WMoS4 in P-6m2 was studied in r²SCAN+rVV10, where its computed maximum gap around the Fermi energy equals 0.894 eV and its computed occupied-unoccupied gap equals 0.894 eV. Measurements on WMoS4 (alloy, P63/mmc) find a band gap of 1.4 eV (photoluminescence at ambient conditions).
Within HSE06@PBE, 15R-carborundum is found to have a computed maximum gap around the Fermi energy of 2.895 eV and a computed occupied-unoccupied gap of 2.895 eV. Measurements on SiC (R3m) find a band gap of 3.0 eV (15R, indirect).
Within DFT (LDA), a neutral vacancy on the B sublattice (V_{B}) in r-boron nitride in R3m, no. 160 (32 atoms/cell) is found to have a computed maximum gap around the Fermi energy of 2.595 eV and a computed occupied-unoccupied gap of 0.000 eV. When undoped BN (3-layer polytype, R3m) is measured, the optical gap is 5.95 eV (8 K, micro-photoluminescence).
Within DFT (PBE), C substituting for N in willemite-II Si3N4 in I-43d (6.25% C) is found to have a computed maximum gap around the Fermi energy of 2.394 eV and a computed occupied-unoccupied gap of 0.878 eV. Measurements on undoped Si3N4 (amorphous) find a band gap of 5.0 eV (stoichiometric).
BeHgTe4Zn2 in Pm, no. 6 was studied in DFT (PBEsol), where its computed maximum gap around the Fermi energy equals 0.816 eV and its computed occupied-unoccupied gap equals 0.816 eV.
Within PBE0, a neutral vacancy on the Te sublattice (V_{Te}) in chalcopyrite silver indium ditelluride (32 atoms/cell) is found to have a computed maximum gap around the Fermi energy of 1.883 eV and a computed occupied-unoccupied gap of 1.883 eV. As measured, undoped AgInTe2 (I-42d) has a band gap of 0.95 eV (300 K, thermal gap).
Al substituting for Si (site 3 of 4) in SiO2 in C2 (25% Al) was studied in DFT (PBEsol), where its computed maximum gap around the Fermi energy equals 5.367 eV and its computed occupied-unoccupied gap equals 0.000 eV. Experimentally, undoped SiO2 (phase not stated) has a band gap of 9.0 eV (indirect).
Within HSE06@PBE, a neutral N interstitial (N_{i}) in Ge5N8Si in I-4, no. 82 (28 atoms/cell) (remark: doubtful) is found to have a computed maximum gap around the Fermi energy of 1.470 eV.
Within revPBE+D3(BJ), the neutral H interstitial (H_{i}) in Ga4SSe3 in P3m1, no. 156 (32 atoms/cell) (remark: doubtful) is found to have a computed maximum gap around the Fermi energy of 0.500 eV.
Within rev-vdW-DF2, a neutral vacancy on the Te sublattice (V_{Te}) (site 3 of 3) in MoSeTe3W in P3m1, no. 156 (24 atoms/cell) is found to have a computed maximum gap around the Fermi energy of 0.266 eV and a computed occupied-unoccupied gap of 0.262 eV.
SSeTeZn3 in P3m1, no. 156 was studied in PBE0@PBE, where its computed maximum gap around the Fermi energy equals 1.867 eV and its computed occupied-unoccupied gap equals 1.867 eV.
ScAlO3 in R3c was studied in DFT (r2SCAN), where its computed maximum gap around the Fermi energy equals 5.224 eV and its computed occupied-unoccupied gap equals 5.224 eV.
Within DFT (r2SCAN), Mg2Zn5O7 in R3m is found to have a computed maximum gap around the Fermi energy of 1.544 eV and a computed occupied-unoccupied gap of 1.544 eV.
Within LAK, Te substituting for I (Te_{I}) in potassium iodide in Pm-3m, no. 221 (on 1 of 16 sublattice sites) is found to have a computed maximum gap around the Fermi energy of 3.290 eV and a computed occupied-unoccupied gap of 0.000 eV. As measured, undoped KI (NaCl structure, Fm-3m) has a band gap of 6.07 eV.
P substituting for Se (next to 3 Mg and 1 Zn) in MgZnSe2 in R3m (12.5% P) was studied in hybrid DFT (HSE06), where its computed maximum gap around the Fermi energy equals 1.936 eV, its computed occupied-unoccupied gap equals 0.000 eV, its M_tot per cell equals 0.981 μ_B and its maximum atom-resolved spin moment equals 0.302 μ_B.
Ga substituting for Zn (Ga_{Zn}) (site 2 of 2) in Mg2O5Zn3 in Imm2, no. 44 (on 1 of 9 sublattice sites) was studied in mBJ, where its computed maximum gap around the Fermi energy equals 2.838 eV and its computed occupied-unoccupied gap equals 0.000 eV. In experiments on Zn0.6Mg0.4O (alloy, wurtzite, P63mc), the optical gap is 4.35 eV (film, 298 K, direct-gap plot, excitonic edge, barrier layer, optical transmittance).
Pb substituting for Al (Pb_{Al}) in AlIn3N4 in P-43m, no. 215 (on 1 of 4 sublattice sites) was studied in rVV10, where its computed maximum gap around the Fermi energy equals 0.707 eV and its computed occupied-unoccupied gap equals 0.000 eV.
Bi substituting for Se (Bi_{Se}) in Mo3S6Se2W in Pmm2, no. 25 (on 1 of 4 sublattice sites) was studied in DFT (PBE) (remark: doubtful: the moment doesn't fit the electron count, so bands are partly filled on this k-mesh), where its computed maximum gap around the Fermi energy equals 0.573 eV and its computed occupied-unoccupied gap equals 0.000 eV.
A neutral F interstitial in β-InCl in Cmcm (24-atom cell) was studied in DFT (PBE), where its computed maximum gap around the Fermi energy equals 1.579 eV and its computed occupied-unoccupied gap equals 0.000 eV.
Bi substituting for Zr (Bi_{Zr}) in hafnium zirconate in P-4m2, no. 115 (on 1 of 4 sublattice sites) was studied in DFT (r2SCAN), where its computed maximum gap around the Fermi energy equals 3.521 eV and its computed occupied-unoccupied gap equals 0.414 eV.
F substituting for O (F_{O}) in O4SiSn in I-4, no. 82 (dopant: F, 12.5%) was studied in HSE06@PBE (remark: doubtful), where its computed maximum gap around the Fermi energy equals 1.692 eV.
A neutral vacancy on the O sublattice (V_{O}) (site 2 of 6) in Hf3O8Zr in Pmm2, no. 25 (24 atoms/cell) was studied in HSE06@PBE, where its computed maximum gap around the Fermi energy equals 3.425 eV and its computed occupied-unoccupied gap equals 1.859 eV.
Within DFT (PBEsol), Pb substituting for Sc (Pb_{Sc}) in scandium(III) phosphate in I-4, no. 82 (on 1 of 4 sublattice sites) is found to have a computed maximum gap around the Fermi energy of 4.067 eV and a computed occupied-unoccupied gap of 0.343 eV. In experiments on undoped ScPO4 (I41/amd), the optical gap is 7.5 eV (powder, exciton peak in VUV luminescence excitation spectrum).
Cl substituting for Br in rock-salt LiBr in Fm-3m (1 in 16) was studied in HSE06@PBE, where its computed maximum gap around the Fermi energy equals 6.291 eV and its computed occupied-unoccupied gap equals 6.291 eV. Experimentally, undoped LiBr (Fm-3m) has a band gap of 7.9 eV.